DFT results

SnSSe (space group I4_1md) by BLYP -> theoretical band gap 0.7 eV; vs expt.: SnSSe (alloy, P-3m1): band gap = 1.59 eV (nanostructure, diffuse reflectance)
VZr2B4 (space group Immm), -2.4% biaxial strain parallel to (001) by DFT-HSE06 -> mean density of states in a window of roughly ±0.2 eV centred on EF 0.318 states/eV per atom, strain energy Es 14.30 meV per atom, average in-plane normal stress (+ tensile, − compressive) -9.233 GPa
Nb4B2SnTe (space group P-6m2), +2.4% uniaxial deformation along [11-20] by DFT-r2SCAN -> a 3.429 Å, lattice parameter c 13.06 Å, D_calc 7.878 g/cm^3, average nearest-neighbor distance 2.435 Å, minimum distance from B to its nearest neighbors 2.272 Å, largest B–ligand distance in the first coordination shell 2.309 Å
Cd4Se3O (space group Cm) by DFT-r2SCAN -> E_form -0.8 eV per atom
Hf4Si2AsPTe4 (space group I-42m) by DFT (LDA) -> mean density of states in a window of roughly ±0.4 eV centred on EF 0.242 states/eV per atom
Ta2V3CN4 (space group P3m1) by DFT-r2SCAN -> volume 10 A^3/atom
La2Y2O4TeSe (space group Amm2) by DFT-r2SCAN -> volume 20 A^3/atom
Cu3Au-type Pd3Mn by WC -> mean density of states in a window of roughly ±0.2 eV centred on EF 1.023 states/eV per atom, mean carrier speed at the Fermi energy 3.168 10⁵ m/s, electron spin polarization in an energy window around EF -6.36 %, maximum local spin moment 3.852 μB; vs expt.: Pd3Mn (tetragonal, I4/mmm): ordered moment = 4.1 μB (for Mn, 77 K)